Calculated properties

NbSeTe [P-3m1], on the lattice of MoSeTe
functional: PBE+D3(BJ)
density of states within about 0.2 eV of the Fermi level: 1.209 states/eV per atom

ScRuCd2 [Fm-3m]
functional: PBEsol
density of states within about 0.2 eV of the Fermi level: 1.123 states/eV per atom
mean Fermi velocity: 3.166 10⁵ m/s

CaCu5-type LaCo5
functional: r2SCAN
density of states within about 0.2 eV of the Fermi level: 1.308 states/eV per atom
spin polarisation near the Fermi level: -76.90 %
largest spin moment on one atom: 1.776 μB
measured: ordered moment = 1.76 μB (for Co, 293 K, time-of-flight neutron powder diffraction)

MgTaO3 [Pm-3m]
functional: PBE
density of states within about 0.2 eV of the Fermi level: 0.313 states/eV per atom
shear modulus (Hill average): 39.94 GPa
Young's modulus (Hill average): 112.2 GPa
elastic constant C11: 382.4 GPa
elastic constant C12: 101.2 GPa
elastic constant C44: 10.81 GPa

Na-Bi compound NaBi3 [Pm-3m, no. 221]
functional: PBE
density of states within about 0.2 eV of the Fermi level: 0.597 states/eV per atom

TaPtS2Se2 [C2/m, no. 12]
functional: LDA
density of states within about 0.2 eV of the Fermi level: 0.532 states/eV per atom

Ni2GeSi [Pmn21, no. 31], -1.5% biaxial strain in the (001) plane
functional: PBE
remark: doubtful
density of states within about 0.2 eV of the Fermi level: 0.329 states/eV per atom
energy relative to the unstrained cell: 3.964 meV/atom

Fe-Cu-Ni compound Fe2CuNi5 [Pmmm, no. 47]
functional: PBE
density of states within about 0.2 eV of the Fermi level: 0.762 states/eV per atom
spin polarisation near the Fermi level: -54.47 %
largest spin moment on one atom: 2.916 μB

Cs-Rb compound CsRb [P4/mmm, no. 123], +3% biaxial strain in the (100) plane
functional: PBE
density of states within about 0.2 eV of the Fermi level: 0.999 states/eV per atom
mean Fermi velocity: 4.656 10⁵ m/s
energy relative to the unstrained cell: 3.169 meV/atom
mean in-plane stress, positive in tension: 0.146 GPa

Pd2SeTe, sheet, on the lattice of Ni2SeTe
functional: r2SCAN
density of states within about 0.2 eV of the Fermi level: 0.750 states/eV per atom

Ga5P2Bi3 [Imm2, no. 44], -4.5% biaxial strain in the (100) plane, other dimensions held
functional: PBE
remark: doubtful: the k-mesh, or the interpolation on it, may be too coarse
density of states within about 0.2 eV of the Fermi level: 0.061 states/eV per atom

TaSSe [P-6m2, no. 187]
functional: LDA
density of states within about 0.2 eV of the Fermi level: 0.804 states/eV per atom